First-principles data

| formula | space group | case | theory | remark | result | experiment |
|---|---|---|---|---|---|---|
| a-Si₃N₄ with an areal density of 4.3 per nm² for NH₂ and 4.3 per nm² for NH | - | reaction [C5H7O2]* + TiCl4 → Cl* + [C5H7O2]TiCl3 at a full inhibitor layer of acetylacetone (enol) (bound by Hacac + NH2* → C5H7O2* + NH3; 3.4 per nm²), 1.16 nm² cell | ωB97M-V//r²SCAN+rVV10 | not checked against measurements; a higher saddle may lie on the way; its edge-sharing tetrahedra may be unusually reactive; one patch of a glass that a learned potential made; the slab has a lower form | ΔE‡ relative to the separated reactants 2.29 eV; E_TS − E_IS, with the adsorbed state as initial state (IS) 3.30 eV | - |
| amorphous InGaZnO4 (cooled at 270 K/ps) | - | O atom (bonded to 1 In, 1 Ga and 2 Zn at 1.95 to 2.25 Å), defect-free, quenched sample 5 | DFT (r2SCAN) | such values missed their lab check; a learned potential made the glass | ¹⁷O quadrupole coupling constant (C_Q) 1.87 MHz; quadrupolar asymmetry parameter η_Q 0.89 | - |
| gaseous AsCl2Br | - | name: bromodichloroarsine | binary-encounter-Bethe (BEB) theory on Hartree-Fock orbitals with an ωB97M-V threshold | not checked against measurements | σ_max (total electron-impact ionization) 13.2 Å²; electron energy at the ionization cross section maximum 66 eV | - |
| hydroxylated α-cristobalite SiO₂(101) with 4.9 single silanols per nm² | - | reaction O-AlMeCl* + NH3 → O-AlCl(NH2)* + CH4 (co-reactant's ligand exchange; following O-H* + AlMe2Cl → O-AlMeCl* + CH4; the grafted Al is bonded to one O and one OH of the surface), 1.63 nm² cell | rev-vdW-DF2//r²SCAN+rVV10 | r2SCAN+rVV10 missed its lab check on barriers; the saddle covers only part of the step | surface reaction barrier from the adsorbed reactant, E_act 1.25 eV; ΔE_TS with reactants at infinite separation as reference 0.07 eV; reverse activation energy from the adsorbed products 1.03 eV | - |
| a free-standing (110) film of 8 cation layers cut from tetragonal (P42/nmc) HfO2 | - | indexed on a 3.6 × 3.6 × 5.2 Å cell, with 2 H2O taken up on each face per 26 Å² cell | HSE06 on r²SCAN+rVV10 geometries | not checked against measurements; it may have no barrier to the lower form; sensitive to the arrangement of H; only metastable; the k-mesh can miss a band edge | mean IE of the two faces 6.63 eV; mean of the top- and bottom-surface EAs 0.69 eV; computed band gap (counting any surface states) 5.93 eV | - |
| non-crystalline In₂O₃ | - | In atom (with a share of the trapped electrons; neighbours O at 2.18, 2.22, 2.24, 2.32 and 2.36 Å; nearest metal In at 2.90 Å; 6.36 Å from the defect) at interstitial H (charge -1; as a hydroxyl; nearest metals In at 2.7 Å, In at 2.9 Å, In at 2.9 Å, In at 3.0 Å and In at 3.2 Å) | DFT (r2SCAN) | not checked against measurements; a learned potential made the glass; the structure isn't a minimum in HSE06; it may ionize in a larger cell; metals trap two of the electrons, and in HSE06 such forms are almost never as stable as charge +1; includes a lasting rearrangement of the glass; without the cell's charged background, about 0.2 eV higher per unit of positive charge; with the core hole its sign may differ | initial-state In 1s core-level binding energy shift relative to the In average in the defect-free film 0.35 eV; initial-state indium 1s core-electron binding energy minus that of the same atom without the defect 0.57 eV | - |
| Mo | Im-3m | under a constant hydrostatic tension of 2 GPa, in tension along [100], other stresses relaxed, stress and strain counted from the hydrostatic state | DFT (r2SCAN) | - | volume strain ε_V in tension at ε = 15% 5.7 % | - |
| o-SiP | - | - | RPBE//rev-vdW-DF2 | on a k-mesh that can miss the band edges | computed band gap 1.26 eV | band gap = 1.71 eV |
| HfO₂ on the In-terminated (001) face of InP | - | O atom (bonded to 3 Hf at 2.11 to 2.38 Å and 1 In at 2.14 Å; 1.5 Å into the amorphous HfO2 from the interface) in a stack | PBEsol ΔSCF on HSE06 geometries | atoms' shifts narrowly missed their lab check; one small model of the interface | ΔE_B(O 1s) referenced to the average line position inside the a-HfO₂ layer 0.11 eV; initial-state contribution to the O 1s core-level shift relative to the mean line inside the amorphous HfO₂ 0.35 eV; final-state part of the O 1s CLS (vs. a-HfO₂ interior mean) -0.24 eV | - |
| loss of Br⁻ from InFBr on gas-phase electron attachment to leave neutral InF | - | - | PBE0-D3(BJ)//ωB97X-D3(BJ) | not checked against measurements | thermochemical threshold E_th(0 K) -1.89 eV | - |
| gas-phase reaction SnMe3 → SnMe2 + Me | - | - | a collision-limit estimate on r²SCAN-D4//PBE0-D3(BJ) | not checked against measurements | log10 of an upper bound on the high-pressure rate constant in s⁻¹ at 200 °C -0.1; log10 of an upper bound on the high-pressure rate constant in s⁻¹ at 300 °C 3.0; log10 of an upper bound on the high-pressure rate constant in s⁻¹ at 400 °C 5.2 | - |
| bare Pnma-NiSi(010) (shortest cell edge along b) | - | Zn atom (in CH3Zn; bonded to C, and to 2 Si and 2 Ni of the surface) of reacted ZnMe2 (split into CH3Zn (on Ni and Si) and CH3 (on Si)), coverage 0.89 per nm² | PBEsol ΔSCF on r²SCAN+rVV10 geometries | not checked against measurements; the thin slab distorts; the surface is metastable, as it has a lower form; other products may be lower | core-level Zn 2p3/2 binding-energy shift (relative to Zn bonded to 2 C in gaseous ZnMe2, after adding the adsorbate-free surface's work function) -2.64 eV | - |